Calculated properties

At the PET-MAD-S 1.6 (machine-learned potential) level, FrAg2CuS2 in C2/m, #12 (remark: doubtful: it relaxed to a cell whose proportions differ from the given one's by over 8%) shows a wavenumber of the lowest-lying optical phonon at the Brillouin zone centre (negative if imaginary) of 41.05 cm⁻¹.
At the r2SCAN+D3(BJ) level, beta-arsenic tritelluride (+2.4% uniaxial strain along [0001]) shows a strain energy per atom of 1.236 meV atom⁻¹ and a uniaxial stress (tension positive) of 0.602 GPa.
In experiments on FePt (P4/mmm), the formation enthalpy is -45.9 kJ/mol (give or take 0.02). According to r²SCAN, iron platinum (FePt) in R-3m, #166 has an E_f of -0.19 eV atom⁻¹.
At the r²SCAN level, La2NiVO6 in R-3 (at 3 GPa) (remark: doubtful: the run may have ended in a false, metastable or unconverged electronic or spin state) shows an electronic density of states near the Fermi level (within about 0.2 eV) of 0.467 states/eV per atom and a spin polarization ratio near the Fermi energy of -100 %.
According to r²SCAN, YHfTaO6 in P-31c, #163 has a C33 of 175.8 GPa, a C44 of 82.20 GPa, a Voigt-Reuss-Hill Poisson ratio ν_VRH of 0.292, a polycrystalline longitudinal elastic wave velocity v_l of 5.934 km/s, an isotropic aggregate V_S of 3.216 km/s and a Debye temperature (elastic) of 452.9 K.
According to r²SCAN, Ir3Au in I4/mmm, #139 has an electronic density of states near the Fermi level (within about 0.2 eV) of 1.048 states/eV per atom and an avg. Fermi velocity v_F of 4.006 10⁵ m/s.
According to PBEsol, NaLiSn4Cl10 in I422 has an electron effective mass m* of 0.52 m_e.
According to PET-OMat-S (machine-learned potential), Sr2AuZn in P21/m, #11 has a bulk modulus B of 29 GPa.
At the HSE06 level, PdAl2 in Fm-3m (at 8 GPa) shows an electronic density of states near the Fermi level (within about 0.2 eV) of 0.316 states/eV per atom and an avg. Fermi velocity v_F of 12.65 10⁵ m/s.
When In2O3 (R-3c) is measured, the volume is 12.61 Å³/atom (diffraction). According to r²SCAN, In2O3 in C2/m has an average volume per atom of 12.3 Å³ per atom.
According to vdW-DF-C09, La2SeH4 in R-3m has an E_f of -1.14 eV atom⁻¹.
According to SevenNet-l3i5 (machine-learned potential), HfV2N in Cmmm, #65 (remark: doubtful: the cell is unstable against strain in DFT) has a VRH shear modulus G of 58.14 GPa, a VRH Young's modulus of 155.5 GPa, a Voigt-Reuss-Hill Poisson ratio ν_VRH of 0.337, a polycrystalline longitudinal elastic wave velocity v_l of 5.080 km/s, an isotropic aggregate V_S of 2.517 km/s and a Debye temperature (elastic) of 354.8 K.
Experiment gives unstrained Fe2O3 (α (hematite), R-3c) a saturation moment per atom of 0.002 μB (in a saturating field, along perpendicular to [111], weak ferromagnetic moment of canted antiferromagnet). According to HSE06, alpha-Fe2O3 in R-3c (+3.38% shear strain between [11-20] and [0001]) has a total magnetic moment per atom of 2.00 Bohr magnetons per atom.
At the SevenNet-0 (machine-learned potential) level, Na2Zn3Cd5P2As4 in Fmm2, #42 (remark: without LO-TO splitting) shows a highest optical phonon frequency at Γ of 241 cm⁻¹.
At the r²SCAN level, Hf4CoSe8 in C2/m, #12 shows a ρ of 7.858 g/cm³, an average nearest-neighbor distance of 2.630 angstrom, a lattice constant a of 12.26 angstrom, a cell length b of 7.479 angstrom, a lattice parameter c of 8.903 angstrom and a β (conventional cell) of 133.4 deg.
At the PET-MAD-S 1.6+D3(BJ) (machine-learned potential) level, LaTaN2O in Fmmm (+1.5% biaxial strain in the (001) plane) shows a strain energy per atom of 6.780 meV atom⁻¹ and a mean biaxial stress (tension positive) of 5.418 GPa.
According to HISS, Sr4Hg3Ga in Pmm2 has an average volume per atom of 33.5 Å³ per atom.
According to PBEsol, Pb7SnS6Se2 in P2/m, #10 (-1.5% biaxial strain in the (100) plane) has an average volume per atom of 25.7 Å³ per atom.
According to r2SCAN+D4, AgCu2AsSe4 in I-42m, #121 has an average volume per atom of 22.4 Å³ per atom.
At the BEEF-vdW level, VCrPt6 in P4/mmm (+0.75% biaxial strain in the (001) plane) shows an average volume per atom of 15.4 Å³ per atom.
At the r²SCAN level, Pt10AlGaAs2 in I4/mmm shows an E_f of -0.47 eV atom⁻¹.
At the PBEsol level, FeNi9Zn2 in P4/mmm, #123 (at 7.5 GPa) shows an average volume per atom of 10.4 Å³ per atom.
At the LDA level, Hf2Zr2S5Te3 in Pm, #6 (remark: doubtful: it includes the strain energy of another functional's geometry) shows an E_f of -1.44 eV atom⁻¹.
At the PBEsol level, HgGaAlSe3Te in P1, #1 shows a VRH shear modulus G of 18.99 GPa, a VRH Young's modulus of 48.16 GPa, a Voigt-Reuss-Hill Poisson ratio ν_VRH of 0.268, a polycrystalline longitudinal elastic wave velocity v_l of 3.211 km/s and an isotropic aggregate V_S of 1.807 km/s.